First-principles data

| Crystal | Space group | Method | Remark | Theoretical band gap E_g [eV] | lab value |
|---|---|---|---|---|---|
| FeTe | P63/mmc | r2SCAN+rVV10 | - | 0.00 | - |
| Ba2Ta4Se3S5 | Pmc21 | HSE06 with spin-orbit coupling | - | 0.93 | - |
| rhombohedral NaS2Sm | R-3m, No. 166 | DFT-HSE06 | 4f levels left out | 3.11 | - |
| orthorhombic NNbSe | Pmmn, No. 59 | DFT-HSE06 | - | 0.05 | - |
| SrYSnSb3 | P3m1 | DFT-r2SCAN | - | 0.00 | - |
| tetragonal O4SnTa | I-42m, No. 121 | r2SCAN+rVV10 | - | 3.12 | - |
| Ba3Mo2As4 | Pnma | DFT-r2SCAN | - | 0.00 | - |
| BaY2TiO6 | Cmc21 | DFT-r2SCAN | - | 4.22 | - |
| trigonal CoInSn2 | P-3m1, No. 164 | DFT-r2SCAN | - | 0.00 | - |
| monoclinic AgCrCsFeO9V2 | P2_1/m, No. 11 | DFT-r2SCAN | - | 1.23 | - |
| O2V(B) | - | DFT-HSE06 | - | 1.22 | band gap 0.6 eV (give or take 0.1, in a phase that strain holds, at an unstated temperature, by infrared spectroscopy and ellipsometry, on a twinned crystal) |
| trigonal ordered In0.5Al0.5S | P3m1, No. 156 | G0W0 with spin-orbit coupling | - | 2.01 | - |
| tetragonal AsIn2N | P4_12_12, No. 92 | r2SCAN+rVV10 | - | 0.00 | - |
| triclinic FO4PSn2 | P-1, No. 2 | r2SCAN+rVV10 | - | 3.14 | - |
| tetragonal BeLu2O4 | I-42d, No. 122 | DFT-r2SCAN | - | 4.35 | - |
| Mg3V2O8 | Cmce | DFT-HSE06 | - | 4.96 | optical gap 3.85 eV (fundamental absorption boundary, optical absorption) |
| NbAsS5 | P-1 | r2SCAN+rVV10 | - | 0.19 | - |
| tetragonal Al2As4CdSn | I-42m, No. 121 | r2SCAN+rVV10 | - | 1.13 | - |
| alpha-Cl8Na2Ti3 | - | r2SCANh | - | 2.02 | - |
| triclinic Cl2F4K2Re | P-1, No. 2 | r2SCAN+rVV10 | - | 2.10 | - |
| Ba2TeSe | R-3m | DFT-HSE06 | - | 2.39 | - |
| SmAlSF4 | Cmcm | r2SCAN+rVV10 | 4f levels left out | 2.04 | - |
| triclinic Al5GeO16SiV3 | P1, No. 1 | DFT-HSE06 | - | 2.97 | - |
| monoclinic O2Ti | C2/c, No. 15 | DFT-HSE06 | - | 4.84 | O2Ti (anatase, I41/amd): band gap 3.2 eV |